Simulation summary

Within PET-MAD-S 1.6 (machine-learned potential), Pb2GeHgTe4 [Cmmm] is found to have a Hill shear modulus of 15.35 GPa, a Hill Young's modulus E_H of 40.82 GPa, a Poisson's ratio ν_H in the Hill approximation of 0.329, a polycrystalline longitudinal sound velocity of 2.779 km s⁻¹, an aggregate shear-wave velocity V_S of 1.402 km s⁻¹ and an elastic-constant Debye temperature T_D of 147.7 K. Co2NiAl2 [R3m] was studied in PET-OMat-S (machine-learned potential), where its Hill shear modulus equals 63.99 GPa, its Hill Young's modulus E_H equals 169.1 GPa, its C11 equals 289.6 GPa, its C12 equals 105.0 GPa, its C13 equals 81.78 GPa and its C33 equals 302.3 GPa. Within MACE-MPA-0 (machine-learned potential), RuCo8 [I4/mmm] is found to have a Hill shear modulus of 106.3 GPa, a Hill Young's modulus E_H of 271.3 GPa, a C11 of 366.7 GPa, a C12 of 84.36 GPa, a C13 of 154.0 GPa and a C33 of 295.2 GPa. Within EAM (force field), Pd3Al [Pm-3m] is found to have a Hill shear modulus of 43.30 GPa, a Hill Young's modulus E_H of 118.7 GPa, a C11 of 188.6 GPa, a C12 of 135.0 GPa, a C44 of 59.71 GPa and a Poisson's ratio ν_H in the Hill approximation of 0.371. Within PET-OMAD-S+D3(BJ) (machine-learned potential), ordered BaSrSi0.5Ge0.5S4 [Pm] is found to have a Hill shear modulus of 18.00 GPa, a Hill Young's modulus E_H of 46.84 GPa, a Poisson's ratio ν_H in the Hill approximation of 0.301, a polycrystalline longitudinal sound velocity of 3.990 km s⁻¹, an aggregate shear-wave velocity V_S of 2.127 km s⁻¹ and an elastic-constant Debye temperature T_D of 245.1 K. HfMnRhCo [F-43m] was studied in PET-OMat-S (machine-learned potential), where its Hill shear modulus equals 65.04 GPa, its Hill Young's modulus E_H equals 170.3 GPa, its C11 equals 208.5 GPa, its C12 equals 119.4 GPa, its C44 equals 83.85 GPa and its Poisson's ratio ν_H in the Hill approximation equals 0.310. BaZrO3 (barium zirconate) [Pm-3m] (keeping the BaNpO3 lattice) was studied in r²SCAN, where its Hill shear modulus equals 69.81 GPa, its Hill Young's modulus E_H equals 164.2 GPa, its C11 equals 166.0 GPa, its C12 equals 43.87 GPa and its C44 equals 76.33 GPa. As measured, unstrained BaZrO3 (Pm-3m) has a shear modulus of 103 GPa and a Young's modulus of 243 GPa. Ti2CoN2 [I4/mmm] was studied in MACE-MPA-0 (machine-learned potential), where its Hill shear modulus equals 122.8 GPa, its Hill Young's modulus E_H equals 314.8 GPa, its C11 equals 414.9 GPa, its C12 equals 205.6 GPa, its C13 equals 133.1 GPa and its C33 equals 400.3 GPa. Zn2CrAl3O8 [R-3m] was studied in PET-OMat-S (machine-learned potential), where its Hill shear modulus equals 98.21 GPa, its Hill Young's modulus E_H equals 250.2 GPa, its C11 equals 327.5 GPa, its C12 equals 114.7 GPa, its C13 equals 101.3 GPa and its C33 equals 372.1 GPa. CSe2 (carbon diselenide) [P42/mnm] (0.5 GPa) was studied in rVV10, where its Hill shear modulus equals 2.41 GPa, its Hill Young's modulus E_H equals 6.73 GPa, its C11 equals 11.33 GPa, its C12 equals 10.65 GPa and its C13 equals 10.49 GPa. VRu8 [I4/mmm] was studied in GFN1-xTB (tight binding), where its Hill shear modulus equals 157.8 GPa, its Hill Young's modulus E_H equals 382.4 GPa, its C11 equals 454.1 GPa, its C12 equals 51.31 GPa, its C13 equals 151.8 GPa and its C33 equals 369.8 GPa. Within r²SCAN, NaBiTi2O6 (sodium bismuth titanate) [C2/c] is found to have a Hill shear modulus of 20.98 GPa, a Hill Young's modulus E_H of 55.30 GPa, a Poisson's ratio ν_H in the Hill approximation of 0.318, a polycrystalline longitudinal sound velocity of 4.161 km s⁻¹ and an aggregate shear-wave velocity V_S of 2.151 km s⁻¹. cubic perovskite cesium cadmium chloride was studied in r²SCAN, where its Hill shear modulus equals 17.38 GPa, its Hill Young's modulus E_H equals 44.94 GPa, its C11 equals 64.93 GPa, its C12 equals 21.84 GPa and its C44 equals 15.04 GPa. Fe2PdNi5 [Pbam] was studied in EAM (force field), where its Hill shear modulus equals 58.31 GPa, its Hill Young's modulus E_H equals 154.8 GPa, its Poisson's ratio ν_H in the Hill approximation equals 0.328, its polycrystalline longitudinal sound velocity equals 5.001 km s⁻¹, its aggregate shear-wave velocity V_S equals 2.531 km s⁻¹ and its elastic-constant Debye temperature T_D equals 372.5 K. Within SevenNet-l3i5 (machine-learned potential), NbMn8Ni3 [P3m1] is found to have a Hill shear modulus of 76.35 GPa, a Hill Young's modulus E_H of 208.5 GPa, a C11 of 363.6 GPa, a C12 of 220.4 GPa, a C13 of 192.5 GPa and a C33 of 387.9 GPa. Ta3IrNi3Si5 [R3m] was studied in MACE-MPA-0 (machine-learned potential), where its Hill shear modulus equals 30.41 GPa, its Hill Young's modulus E_H equals 86.10 GPa, its C11 equals 203.8 GPa, its C12 equals 132.5 GPa, its C13 equals 158.6 GPa and its C33 equals 250.4 GPa. Within PET-OMat-S (machine-learned potential), Fe3Sn [Pm-3n] is found to have a Hill shear modulus of 31.24 GPa, a Hill Young's modulus E_H of 85.97 GPa, a C11 of 243.1 GPa, a C12 of 52.03 GPa, a C44 of 11.31 GPa and a Poisson's ratio ν_H in the Hill approximation of 0.376. Ta5WV4 [P4/mmm] was studied in MACE-MPA-0 (machine-learned potential), where its Hill shear modulus equals 49.49 GPa, its Hill Young's modulus E_H equals 136.9 GPa, its C11 equals 304.6 GPa, its C12 equals 140.2 GPa, its C13 equals 143.2 GPa and its C33 equals 294.5 GPa. Cd5Zn2Se7 [R3m] was studied in Stillinger-Weber (force field), where its Hill shear modulus equals 30.17 GPa, its Hill Young's modulus E_H equals 76.99 GPa, its C11 equals 106.4 GPa, its C12 equals 38.84 GPa, its C13 equals 32.37 GPa and its C33 equals 96.73 GPa. Within MACE-MPA-0 (machine-learned potential), Pd6Ni [C2/m] is found to have a Hill shear modulus of 50.26 GPa, a Hill Young's modulus E_H of 135.8 GPa, a Poisson's ratio ν_H in the Hill approximation of 0.351, a polycrystalline longitudinal sound velocity of 4.437 km s⁻¹, an aggregate shear-wave velocity V_S of 2.126 km s⁻¹ and an elastic-constant Debye temperature T_D of 289.4 K. Within SevenNet-0 (machine-learned potential), CdIrF6 [R-3] (keeping the HgIrF6 lattice) is found to have a Hill shear modulus of 10.66 GPa, a Hill Young's modulus E_H of 24.81 GPa, a C11 of 20.30 GPa, a C12 of -1.31 GPa, a C13 of 15.60 GPa and a C33 of 48.37 GPa. Within WC, K6AsBi [P-6m2] is found to have a Hill shear modulus of 6.64 GPa, a Hill Young's modulus E_H of 17.19 GPa, a C11 of 24.85 GPa, a C12 of 12.83 GPa, a C13 of 4.54 GPa and a C33 of 32.19 GPa. Within PET-OMat-S (machine-learned potential), Fe12Si5 [R32] is found to have a Hill shear modulus of 58.30 GPa, a Hill Young's modulus E_H of 155.9 GPa, a C11 of 258.1 GPa, a C12 of 122.5 GPa, a C13 of 113.8 GPa and a C33 of 226.5 GPa. Within PET-OMAD-S (machine-learned potential), WRh [Pmma] is found to have a Hill shear modulus of 134.1 GPa, a Hill Young's modulus E_H of 347.9 GPa, a Poisson's ratio ν_H in the Hill approximation of 0.297, a polycrystalline longitudinal sound velocity of 5.308 km s⁻¹, an aggregate shear-wave velocity V_S of 2.852 km s⁻¹ and an elastic-constant Debye temperature T_D of 389.4 K.